Simulation summary

According to GGA-PBEsol, orthorhombic ruthenium diboride (+2% uniaxial strain along [001]) (remark: without LO-TO splitting) has a highest Γ-point phonon frequency of 848 cm⁻¹.
According to GGA-PBEsol, a sheet of Ga2SeS has a theoretical energy band gap of 2.3 eV.
According to PBE+D3(BJ), VMoS₃Se [P3m1] has a cell volume per atom of 18 Å³/atom.
According to GFN1-xTB (tight binding), a sheet of WZrS3Se has a theoretical Eg^dir of 0.289 eV.
According to HSE06@PBE, α-quartz germanium oxide has a theoretical Eg^dir of 5.131 eV. When GeO2 (P3121) is measured, the band gap is 6.6 eV (hexagonal, quartz type).
According to PET-OMat-S (machine-learned potential), NbWSi₄ [Amm2] (+0.75% biaxial strain in the (010) plane) has an elastic strain energy of 1.424 meV atom⁻¹ and an average in-plane stress (σxx + σyy)/2 (tensile > 0) of 2.114 GPa.
According to DFT-LDA, elemental silver [C2/m] (+2.4% biaxial strain in the (001) plane, other dimensions held) has a theoretical energy band gap of 0.0 eV. Measurements on unstrained Ag (phase not stated) find a band gap of 0 eV (a metal, no gap).
According to GGA-PBE, TaSiC₂ [Pm] has a D_calc of 7.798 g/cc, a mean nearest-neighbour distance of 1.953 Å, a lattice parameter a of 5.692 Å, a cell length b of 3.219 Å, a c-axis lattice parameter of 13.54 Å and a β (conventional cell) of 90.97 degrees.
At the rev-vdW-DF2 level, ScGe₂SbTe₅ [P3m1] shows a CBM effective mass of 0.25 m0.
According to PET-OMAD-S (machine-learned potential), Cu₄S₃Se [P3m1] has a ΔEf of -0.2 eV per atom.
According to GGA-PBEsol, Na₂Be₂AsSb [P6̄m2] (remark: without LO-TO splitting) has a highest Γ-point phonon frequency of 618 cm⁻¹.
According to GGA-PBE, CaNiAs [I4₁md] has a ΔEf of -0.8 eV per atom.
According to GGA-PBEsol, CdPbS₂ [Pmmn] (on the lattice of MgPbS2) (remark: doubtful) has a mean electronic dielectric constant ε∞ of 13.43 and a n_avg (long-wavelength limit, mean over directions) of 3.665.
According to AM05, Cs₂Zn₃N₂S [P6/mmm] has a cell volume per atom of 29 Å³/atom.
According to r²SCAN, CoNiGeSi [Pmm2] (-3% biaxial strain in the (100) plane, other dimensions held) has a theoretical energy band gap of 0.0 eV.
According to rVV10, TiV₃O₈ [P2/m] has a cell volume per atom of 10 Å³/atom.
At the r²SCAN level, ZnSe2O5 [Pbcn] shows a cell volume per atom of 13 Å³/atom.
According to PET-OMat-S (machine-learned potential), GaAlN₂ [P3m1] (+2% biaxial strain in the (0001) plane, other dimensions held) has an elastic strain energy of 12.35 meV atom⁻¹ and an average in-plane stress (σxx + σyy)/2 (tensile > 0) of 8.473 GPa.
According to PBE+U, Mn₆CoHgO₁₂ [R3̄] has a ΔEf of -1.7 eV per atom.
According to GGA-PBEsol, zirconium orthosilicate [F4̄3m] has a cell volume per atom of 23 Å³/atom. In the lab, ZrSiO4 (I41/amd) shows a volume of 10.94 Å³/atom (diffraction).
According to PET-MAD-S 1.6+D3(BJ) (machine-learned potential), MgCdZn₂Se₄ [Pm] (-0.8% biaxial strain in the (001) plane) has a cell volume per atom of 24 Å³/atom.
According to DFT-LDA, In₆AlN₇ [I4̄m2] has a cell volume per atom of 14 Å³/atom.
According to PET-OMAD-S (machine-learned potential), HfCo₂ [Fd3̄m] (remark: without LO-TO splitting) has a highest Γ-point phonon frequency of 323 cm⁻¹.
At the GGA-PBEsol level, a free-standing 2D crystal of WSeTe (+2% biaxial strain in its plane) shows a CBM effective mass of 0.33 m0.
At the GGA-PBE level, InAlP₂ [Pmn2₁] shows a CBM effective mass of 0.17 m0.
At the HSE06@PBE level, GaAlO₃ [R3̄c] (on the lattice of InAlO3) shows a theoretical Eg^dir of 3.666 eV. In the lab, GaAlO3 (alloy, R-3c) shows a band gap of 6.45 eV (film, XPS energy-loss onset).
At the optB88-vdW level, Pd₂NiPtGe₄ [Pm] shows a ΔEf of -0.4 eV per atom.
At the GGA-PBE level, aluminum orthovanadate [I4̄m2] (+1% biaxial strain in the (100) plane) shows a cell volume per atom of 11 Å³/atom.
At the SevenNet-l3i5 (machine-learned potential) level, AuCdIn₈ [C222] shows a cell volume per atom of 27 Å³/atom.
At the GGA-PBE level, Li₂TaNbO₆ [R3̄] (+1.5% uniaxial strain along [11-20]) shows a mean lateral strain ε_lat of -0.313 %.
At the HSE level, Al₃P₂Sb [P3m1] shows a theoretical energy band gap of 0.9 eV.
According to GGA-PBE, Mg₁₀PdNi₃ [P6₃/mmc] has a lattice parameter a of 8.449 Å and a c-axis lattice parameter of 8.211 Å.